Task: estimate the PBEsol result for ordered InP0.5As0.5 (R-3m).
Answer: D_calc 6.488 g/cm³, mean nearest-neighbour distance 2.758 Å, a-axis length 3.914 Å, lattice parameter c 19.42 Å and ⟨d_NN⟩ (In site, 6-fold coordination) 2.780 Å

Task: estimate the PBEsol result for CNNb2Si2 (P4mm).
Answer: D_calc 6.502 g/cm³, mean nearest-neighbour distance 2.053 Å, a-axis length 3.136 Å, lattice parameter c 6.960 Å and mean first-shell distance ⟨R⟩ for the Si site 1.962 Å

Task: estimate the r2SCAN result for C3Hf2Zr (P-3m1).
Answer: D_calc 10.59 g/cm³, mean nearest-neighbour distance 2.325 Å, a-axis length 3.296 Å, lattice parameter c 8.071 Å and ⟨d_NN⟩ (Hf site, 6-fold coordination) 2.322 Å

Task: estimate the PBEsol result for NiCu2Pt (F-43m).
Answer: D_calc 12.98 g/cm³, mean nearest-neighbour distance 2.511 Å, a-axis length 5.798 Å and ⟨d_NN⟩ (Pt site, 8-fold coordination) 2.511 Å

Experiment gives unstrained HfN (cubic, Fm-3m) a density of 13.94 g/cm³ (theoretical density).
Task: estimate the PBEsol result for B1 hafnium(III) nitride (biaxially strained by +2.4% in the (110) plane).
Answer: D_calc 13.60 g/cm³, mean nearest-neighbour distance 2.259 Å, shortest Hf–neighbor distance in the first coordination shell 2.259 Å, largest Hf–ligand distance in the first coordination shell 2.305 Å and relative change in the (110) interplanar spacing -1.672 %

Q: What does PBEsol give for PbZnS2 (P-4m2)?
A: The D_calc is 5.405 g/cm³, the mean nearest-neighbour distance is 2.471 Å, the a-axis length is 4.034 Å, the lattice parameter c is 6.357 Å and the ⟨d_NN⟩ (Pb site, 4-fold coordination) is 2.811 Å.

Task: estimate the PBEsol result for ordered SrSe0.25S0.75 (Pm-3m).
Answer: D_calc 3.967 g/cm³, mean nearest-neighbour distance 3.019 Å, a-axis length 6.037 Å, avg. distance from S to its 6 NNs 3.019 Å and avg. distance from Se to its 6 NNs 3.019 Å

Q: What does PBEsol give for ordered KI0.5Br0.5 (P4/mmm)?
A: The D_calc is 2.994 g/cm³, the mean nearest-neighbour distance is 3.406 Å, the avg. distance from I to its 6 NNs is 3.406 Å and the avg. distance from Br to its 6 NNs is 3.406 Å.

When LiAlO2 (R-3m) is measured, the density is 3.401 g/cm³ (α) and a = 2.799, c = 14.18 Å.
Task: estimate the PBEsol result for α-lithium metaaluminate (R-3m).
Answer: D_calc 3.399 g/cm³, mean nearest-neighbour distance 1.962 Å, a-axis length 2.804 Å, lattice parameter c 14.19 Å and ⟨d_NN⟩ (Al site, 6-fold coordination) 1.916 Å

As measured, Sc3InC (Pm-3m) has a = 4.54 Å (powder).
Q: What does PBEsol give for antiperovskite Sc3InC (Pm-3m)?
A: The D_calc is 4.750 g/cm³, the mean nearest-neighbour distance is 2.440 Å, the a-axis length is 4.506 Å and the ⟨d_NN⟩ (Sc site, 2-fold coordination) is 2.253 Å.

Q: What does PBEsol give for CrMo (Pm-3m)?
A: The D_calc is 9.243 g/cm³, the mean nearest-neighbour distance is 2.585 Å, the avg. distance from Cr to its 8 NNs is 2.585 Å and the avg. distance from Mo to its 8 NNs is 2.585 Å.

As measured, AsOsS (P21/c) has a density of 10.07 g/cm³ (arsenopyrite type, 298 K, X-ray density) and a = 5.964, b = 5.925 Å (X-ray powder diffractometry, on the paper's own axes).
Task: estimate the PBEsol result for osarsite (AsOsS) (P21/c).
Answer: D_calc 10.14 g/cm³, mean nearest-neighbour distance 2.347 Å, a-axis length 5.925 Å, b-axis length 5.897 Å, lattice parameter c 5.975 Å and lattice angle β of the conventional cell 111.2 deg

Task: estimate the PBEsol result for BGeLiSe4 (I-4).
Answer: D_calc 4.356 g/cm³, mean nearest-neighbour distance 2.176 Å, a-axis length 5.815 Å, lattice parameter c 9.160 Å and mean first-shell distance ⟨R⟩ for the Se site 2.059 Å

Task: estimate the PBEsol result for SnSi3 (Fmm2).
Answer: D_calc 3.439 g/cm³, mean nearest-neighbour distance 2.413 Å, a-axis length 4.015 Å, b-axis length 9.611 Å, lattice parameter c 10.16 Å and ⟨d_NN⟩ (Sn site, 4-fold coordination) 2.583 Å

In the lab, unstrained Ta (Im-3m) shows a density of 16600 kg/m³, or 16.6 g/cm³ (at STP).
Task: estimate the PBEsol result for elemental tantalum (Im-3m) (biaxially strained by -0.5% in the (001) plane).
Answer: D_calc 17.11 g/cm³, mean nearest-neighbour distance 2.836 Å, shortest Ta–neighbor distance in the first coordination shell 2.836 Å, largest Ta–ligand distance in the first coordination shell 2.836 Å and relative change in the (001) interplanar spacing 0.553 %

Task: estimate the PBEsol result for GeHfSiZr (P4/mmm).
Answer: D_calc 8.012 g/cm³, mean nearest-neighbour distance 2.677 Å, a-axis length 3.787 Å, lattice parameter c 5.353 Å and ⟨d_NN⟩ (Ge site, 6-fold coordination) 2.677 Å

Task: estimate the PBEsol result for HfTi (P4/mmm).
Answer: D_calc 9.870 g/cm³, mean nearest-neighbour distance 2.983 Å, avg. distance from Hf to its 12 NNs 2.998 Å and avg. distance from Ti to its 12 NNs 2.998 Å

Task: estimate the PBEsol result for Ag3In (Pmm2).
Answer: D_calc 10.22 g/cm³, mean nearest-neighbour distance 2.876 Å, a-axis length 3.119 Å, b-axis length 4.698 Å, lattice parameter c 4.861 Å and ⟨d_NN⟩ (In site, 12-fold coordination) 2.940 Å

Q: What does PBEsol give for ILiSe3 (P63)?
A: The D_calc is 3.165 g/cm³, the mean nearest-neighbour distance is 2.619 Å, the a-axis length is 7.147 Å, the lattice parameter c is 8.794 Å and the ⟨d_NN⟩ (Se site, 3-fold coordination) is 2.538 Å.

Task: estimate the r2SCAN result for Ba2FN (R-3m).
Answer: D_calc 5.582 g/cm³, mean nearest-neighbour distance 2.797 Å, a-axis length 3.992 Å, lattice parameter c 19.89 Å and ⟨d_NN⟩ (F site, 6-fold coordination) 2.932 Å

Experiment gives SiC (4H, P63mc) a density of 3.2 g/cm³.
Task: estimate the r2SCAN result for carborundum (P-6m2).
Answer: D_calc 3.710 g/cm³, mean nearest-neighbour distance 2.082 Å, a-axis length 2.849 Å, lattice parameter c 2.553 Å and shortest Si nearest-neighbor distance 2.082 Å

Q: What does PBEsol give for Ti2Li (I4/mmm)?
A: The D_calc is 3.202 g/cm³, the mean nearest-neighbour distance is 2.731 Å, the a-axis length is 2.754 Å, the lattice parameter c is 14.04 Å and the ⟨d_NN⟩ (Li site, 12-fold coordination) is 3.062 Å.

When unstrained Rb (bcc, Im-3m) is measured, the density is 1532 kg/m³ (293 K).
Q: What does PBEsol give for bcc elemental rubidium (biaxially strained by -1.6% in the (001) plane) (remark: doubtful: the k-mesh, or the interpolation on it, may be too coarse)?
A: The D_calc is 1.625 g/cm³, the mean nearest-neighbour distance is 4.845 Å, the shortest Rb–neighbor distance in the first coordination shell is 4.845 Å, the largest Rb–ligand distance in the first coordination shell is 4.845 Å and the relative change in the (001) interplanar spacing is 4.237 %.

When unstrained AlAs (F-43m) is measured, the density is 3.73 g/cm³ (300 K).
Task: estimate the PBEsol result for zinc-blende aluminium arsenide (under uniaxial strain of -0.8% in the [001] direction).
Answer: D_calc 3.701 g/cm³, mean nearest-neighbour distance 2.458 Å, shortest As–neighbor distance in the first coordination shell 2.458 Å, largest As–ligand distance in the first coordination shell 2.458 Å and average lateral strain 0.271 %

Experimentally, unstrained Na (Im-3m) has a density of 970 kg/m³ (at STP).
Q: What does PBEsol give for Na (Im-3m) (+1% biaxial strain in the (110) plane)?
A: The D_calc is 1.043 g/cm³ and the relative change in the (110) interplanar spacing is -1.223 %.

Task: estimate the PBEsol result for PbSnTe2 (R-3m).
Answer: D_calc 7.474 g/cm³, mean nearest-neighbour distance 3.167 Å, a-axis length 4.500 Å, lattice parameter c 22.09 Å and ⟨d_NN⟩ (Te site, 6-fold coordination) 3.184 Å

Q: What does PBEsol give for GaNb6Sn (Pm-3)?
A: The D_calc is 8.868 g/cm³, the mean nearest-neighbour distance is 2.614 Å, the a-axis length is 5.188 Å, the avg. distance from Sn to its 12 NNs is 2.918 Å and the avg. distance from Ga to its 12 NNs is 2.884 Å.

Task: estimate the PBEsol result for AlI (P63/mmc).
Answer: D_calc 4.010 g/cm³, mean nearest-neighbour distance 3.212 Å, a-axis length 4.142 Å, lattice parameter c 8.576 Å and ⟨d_NN⟩ (Al site, 6-fold coordination) 3.212 Å

In experiments on CaTe (Fm-3m), the density is 4.33 g/cm³ (B1) and a = 6.358 Å (cubic).
Task: estimate the PBEsol result for rock-salt calcium monotelluride.
Answer: D_calc 4.456 g/cm³, mean nearest-neighbour distance 3.150 Å, a-axis length 6.299 Å and ⟨d_NN⟩ (Te site, 6-fold coordination) 3.150 Å

Task: estimate the PBEsol result for AsCTi2 (R-3m).
Answer: D_calc 5.794 g/cm³, mean nearest-neighbour distance 2.266 Å, a-axis length 3.177 Å, lattice parameter c 17.97 Å and ⟨d_NN⟩ (As site, 6-fold coordination) 2.628 Å

Q: What does PBEsol give for ordered Sc0.75Al0.25N (P-6m2)?
A: The D_calc is 3.637 g/cm³, the mean nearest-neighbour distance is 2.092 Å, the a-axis length is 3.626 Å, the lattice parameter c is 8.738 Å and the ⟨d_NN⟩ (Sc site, 4-fold coordination) is 2.112 Å.

In the lab, LuS2Tl (R-3m) shows a = 3.98, c = 22.59 Å (alpha-NaFeO2 type).
Task: estimate the PBEsol result for LuS2Tl (R-3m).
Answer: D_calc 7.661 g/cm³, mean nearest-neighbour distance 2.795 Å, a-axis length 3.875 Å, lattice parameter c 22.18 Å and ⟨d_NN⟩ (Lu site, 6-fold coordination) 2.674 Å